Simulation summary

We ran r²SCAN on silver metaantimonate (R-3c) (remark: doubtful: the gap is so narrow that the bands may be crossed or inverted) and found that its calculated direct band gap is 0.125 eV. When AgSbO3 (Fd-3m) is measured, the band gap is 2.3 eV (powder, spectroscopic ellipsometry).
We ran PBEsol on Cd1 In1 O4 Sc1 (R3m) (uniaxial strain ε = +3% along [0001]) and found that its calculated direct band gap is 1.060 eV.
We ran PBE0@PBE on Bi1 Li1 Se1 Te1 (Pmn2_1) (uniaxial strain ε = +1% along [001]) and found that its calculated direct band gap is 2.109 eV.
When HfZr3O8 (P-4m2) (+6.75% shear strain between [001] and [110]) is calculated with PBE0@PBE, the calculated direct band gap is 6.942 eV.
We ran HSE06+D3(BJ) on a two-dimensional (2D) nanosheet of Bi1 F2 N2 Sb1 (lattice fixed to that of BiAsN2F2) and found that its calculated direct band gap is 3.064 eV.
When Ba1 O6 Sr1 Zr2 (P4/mmm) is calculated with r²SCAN0, the calculated direct band gap is 6.276 eV.
When C1 Ca1 Ge1 S1 (Pmm2) is calculated with rev-vdW-DF2, the calculated direct band gap is 0.702 eV.
We ran GW (G0W0 from PBEsol) on Sc3InN4 (Cmmm) and found that its calculated direct band gap is 1.727 eV.
When Ca2AuAs (Fm-3m) (-1.5% biaxial strain in the (110) plane) is calculated with PBEsol (remark: doubtful: the gap is so narrow that the bands may be crossed or inverted), the calculated direct band gap is 0.167 eV.
When wurtzite aluminium nitride (P6_3mc) is calculated with PBEsol+D3, the calculated direct band gap is 4.324 eV. As measured, it has a band gap of 5.9 eV.
We ran PBEsol on C3 Si1 (R3m) and found that its calculated direct band gap is 2.926 eV.
We ran PBEsol on Ga1 In2 P3 (I-4m2) and found that its calculated direct band gap is 0.764 eV.
We ran r²SCAN on a two-dimensional (2D) nanosheet of In1 S1 Sb1 Te2 and found that its calculated direct band gap is 1.151 eV.
We ran GW (G0W0 from PBEsol) on β-InSe (P63/mmc) and found that its calculated direct band gap is 0.919 eV. As measured, it has a band gap of 1.27 eV (300 K, optical absorption).
We ran PBE0 on rutile MgF2 (P42/mnm) (started as rutile) and found that its calculated direct band gap is 9.855 eV. As measured, MgF2 (P42/mnm) has a band gap of 12.0 eV.
When Ag2 Cl6 Li1 Sc1 (Fm-3m) is calculated with PBE, the calculated direct band gap is 1.708 eV.
We ran HSE06@PBE on Ge1 O8 Si1 Zr2 (Pmmm) and found that its calculated direct band gap is 3.295 eV.
When Ge1 Si5 (P3m1) (at 1 GPa) is calculated with PBE, the calculated direct band gap is 1.376 eV.
We ran GLLB-SC on Li2Zn3Te4 (P-43m) and found that its calculated direct band gap is 2.288 eV.
When Ge1 Si7 (Amm2) (uniaxial strain ε = +0.5% along [001]) is calculated with HSE06, the calculated direct band gap is 1.341 eV.
We ran HSE06@PBE on Al1 Hf2 K1 O1 S5 (Amm2) and found that its calculated direct band gap is 2.330 eV.
When tetragonal PbTiO3 (P4mm) (+1.2% uniaxial strain along [001]) is calculated with PBEsol (remark: doubtful: it relaxed to a cell whose proportions differ from the given one's by over 8%), the calculated direct band gap is 2.393 eV.
When Pb2 S3 Zn1 (P3m1) is calculated with HSE06, the calculated direct band gap is 2.299 eV.
We ran HSE06@PBE on Ag4 Cl3 F1 (P4/mmm) and found that its calculated direct band gap is 3.641 eV.
When elemental selenium (P3_121) (-2% (0001) biaxial strain) is calculated with HSE06, the calculated direct band gap is 0.923 eV. In experiments on unstrained Se (P3221), the smallest direct gap is 1.95 eV (at an unstated temperature).
We ran HSEsol on As2 Ga5 P3 (R3m) (+2.4% (0001) biaxial strain) and found that its calculated direct band gap is 1.278 eV. Experiment gives GaP0.6As0.4 (alloy, F-43m) a smallest direct gap of 2.16 eV (polycrystal, 1e+17 carriers per cm³, 300 K, electroreflectance).
We ran LDA on RbO3Cl (R3m) (on the lattice of RbO3Br) and found that its calculated direct band gap is 5.153 eV.
We ran HSE06@PBE on Na2S (P63/mmc) and found that its calculated direct band gap is 2.646 eV.
We ran HSE06@PBE on Mo1 S1 Se1 (P-6m2) and found that its calculated direct band gap is 1.907 eV.
When Al2 Ga1 In1 N8 Sc4 (P2/m) (uniaxial strain ε = +1% along [010]) is calculated with PBEsol, the calculated direct band gap is 0.818 eV.
When Al3 Ga2 In1 N6 (Cm) (-1.2% (010) biaxial strain) is calculated with HSE06@PBE, the calculated direct band gap is 3.377 eV.
We ran PBE on rubidium aluminate (Fd-3m) (+1.5% (110) biaxial strain) and found that its calculated direct band gap is 3.203 eV.